Computed values

1. CsNa2As in Pmmn, No. 59, lithium substituting for sodium, 1 in 16: BLYP (remark: doubtful: it includes the strain energy of another functional's geometry) substitutional energy -0.16 eV
2. InGaAlAs3 in P3m1, No. 156, (11-20) surface plane, 4.1 Å film: HSE06 IP 5.79 eV
3. Ga5AlAs2Sb4 in Pmm2, No. 25: DD-PBE0 calculated largest gap near EF 0.511 eV, calculated energy gap between occupied and unoccupied states 0.511 eV
4. La2Cu4GeSbP2 in I2_12_12_1, No. 24: MACE-MPA-0 (machine-learned potential) E_f -0.65 eV/atom
5. LaTlSSe in R3m, No. 160: SevenNet-0 (machine-learned potential) (remark: without LO-TO splitting) ω_max(Γ) 195 cm^-1
6. CaMgLaAg in P4mm, No. 99: r²SCAN density of electronic states g(E) within roughly 0.2 eV on either side of the Fermi level 0.782 states/eV per atom, average band velocity magnitude at EF 3.504 10⁵ m/s
7. YFeB in P4/nmm, No. 129, neutral yttrium vacancy, 24-atom cell, from the pure elements: r²SCAN (remark: doubtful: it includes the strain energy of another functional's geometry) E_form 3.34 eV
8. Al2Se2Te in Immm, No. 71: PBEsol volume per atom 23.6 Å3/atom
9. CrB4 in Pnnm, No. 58: PBEsol bulk elastic modulus 285 GPa; vs expt.: bulk modulus 232 GPa
10. In3Ga4PAs6 in Cm: LDA (remark: doubtful: it includes the strain energy of another functional's geometry) E_f -0.28 eV/atom
11. LaIrGa3 in I4mm: PBEsol volume per atom 19.6 Å3/atom
12. La2CuSn6 in Amm2, No. 38, (010) surface plane, 4.5 Å film: HSE06 (remark: doubtful) density of electronic states g(E) within roughly 0.2 eV on either side of the Fermi level 0.484 states/eV per atom
13. La4RuAu in C2/c, (110) surface, 13.9 Å film: HSE06 (remark: doubtful: it includes the strain energy of another functional's geometry) specific surface energy 0.62 J/m2
14. L12 YPd3 in Pm-3m, No. 221, neutral palladium vacancy, 32-atom cell, Pd-rich: PBEsol E_form 1.70 eV
15. ScPtNiSn in F-43m, No. 216, neutral nickel antisite on the tin site, 32-atom cell, from the pure elements: r²SCAN E_form 1.14 eV
16. Sn4GeS5Se5, neutral S vacancy (site 2 of 5) in a sheet, 30-atom cell: r2SCAN+rVV10 (remark: doubtful) EA 5.21 eV
17. MgNb2S4 in Pnnm, (001) surface, 5.0 Å film: TASK EA 4.21 eV
18. MgInBi in F-43m, No. 216, (110) surface plane, 12.4 Å film: HSE06 calculated bandgap 0.00 eV
19. SrV2O6 in C2/m, No. 12, (110) surface plane, 10.0 Å film: HSE06 (remark: doubtful: the cells may differ in a second way, such as a distortion that only some of them made, so their differences needn't come from the stated change) calculated minimum direct energy gap 4.167 eV
20. Nb2CrRuN2 in P4mm, No. 99: r²SCAN unit-cell edge length a 3.026 Å, c 7.540 Å, ρ_calc 8.821 g/cm3, mean nearest-neighbour distance 2.077 Å, minimum interatomic distance 1.991 Å
21. Ta3Nb3Mo2 in R-3m, No. 166: LDA (remark: doubtful: it includes the strain energy of another functional's geometry) Ta3Mo5–Ta3Nb5 mixing energy (Im-3m endmembers as reference) 11.26 meV/atom
22. LaRhAl11 in P-1: vdW-DF-cx density of electronic states g(E) within roughly 0.4 eV on either side of the Fermi level 0.404 states/eV per atom
23. Sc6SeS5 in C2/m, No. 12, phosphorus substituting for sulfur (site 2 of 3), 1 in 20: PBEsol substitutional energy 0.63 eV
24. Ta2BSe2 in R-3m, No. 166: rVV10 calculated bandgap 0.00 eV